First-principles data

- MoCuZn (space group #99), on the lattice of MoIrZn: HISS+SOC calculated VBM–CBM gap 0.00 eV
- AlNbO<sub>4</sub> (space group #65), -3% uniaxial strain along [100]: DD-PBE0 calculated VBM–CBM gap 3.45 eV
- V<sub>5</sub>Au (space group #65): HISS calculated VBM–CBM gap 0.00 eV
- ordered Ba<sub>0.5</sub>Ca<sub>0.5</sub>Sr<sub>2</sub>InO (space group #139): HSE06 hybrid DFT calculated VBM–CBM gap 0.00 eV
- Mg<sub>3</sub>CuAg<sub>2</sub> (space group #123), on the lattice of Mg3AuAg2: HSE06 hybrid DFT calculated VBM–CBM gap 0.00 eV
- tetragonal PtS, at 3 GPa: TPSS calculated VBM–CBM gap 0.68 eV; vs expt.: PtS (P42/mmc) at ambient pressure: optical gap = 0.8 eV (300 K, direct)
- CdSn2I6 (space group C2/m): HISS calculated VBM–CBM gap 2.45 eV
- ordered Ga<sub>0.25</sub>Al<sub>0.75</sub>As<sub>0.5</sub>P<sub>0.25</sub>Sb<sub>0.25</sub> (space group #6): r2SCAN meta-GGA calculated VBM–CBM gap 0.60 eV
- Ca<sub>2</sub>PtFeN (space group #123): HSE06 hybrid DFT calculated VBM–CBM gap 0.00 eV
- CaCu2InS4 (space group I-42m): HSE06 hybrid DFT calculated VBM–CBM gap 0.00 eV
- SiC (space group #136): B1WC calculated VBM–CBM gap 2.96 eV; vs expt.: SiC (4H, P63mc): band gap = 3.23 eV (approximate)
- LaAl<sub>2</sub>Sb (space group #123), on the lattice of LaSn2Sb: HSE12s calculated VBM–CBM gap 0.00 eV
- GeSi<sub>2</sub> (space group #119), +2.4% uniaxial strain along [001], other dimensions held: DFT (PBEsol) calculated VBM–CBM gap 0.37 eV
- Cs2FeCdC6N6 (space group Fm-3m), at 2 GPa: HSE06 hybrid DFT calculated VBM–CBM gap 5.79 eV
- ilmenite-type ZnGeO3 (space group R-3): r2SCANh calculated VBM–CBM gap 4.08 eV
- Zn3Sn2SiP6 (space group C2), on the lattice of Zn3SiGe2P6: vdW-DF-C09 calculated VBM–CBM gap 0.87 eV
- BaCuZnAs<sub>2</sub> (space group #119): HSE06 hybrid DFT calculated VBM–CBM gap 0.00 eV
- Pt<sub>5</sub>InGe (space group #123): HSE06 hybrid DFT calculated VBM–CBM gap 0.00 eV
- Ca2ZnY (space group P4mm): HSE06 hybrid DFT calculated VBM–CBM gap 0.00 eV
- LiTiNO (space group #187), on the lattice of LiZrNO: TASK calculated VBM–CBM gap 1.03 eV
- Cs<sub>2</sub>Cd<sub>2</sub>SSe<sub>2</sub> (space group #12), on the lattice of Rb2Cd2SSe2: HSE06 hybrid DFT calculated VBM–CBM gap 2.49 eV
- Ta<sub>4</sub>VCN<sub>4</sub> (space group #156): r2SCAN meta-GGA calculated VBM–CBM gap 0.00 eV
- MgZnO2 (space group R3m), +3.6% biaxial strain in the (10-10) plane, other dimensions held: r2SCAN0 calculated VBM–CBM gap 4.13 eV; vs expt.: MgZnO2 (alloy, P63mc): band gap = 4.5 eV (film)
- ZrS<sub>2</sub> (space group #87): optB88-vdW calculated VBM–CBM gap 1.21 eV; vs expt.: ZrS2 (C6, P-3m1): band gap = 1.68 eV (indirect)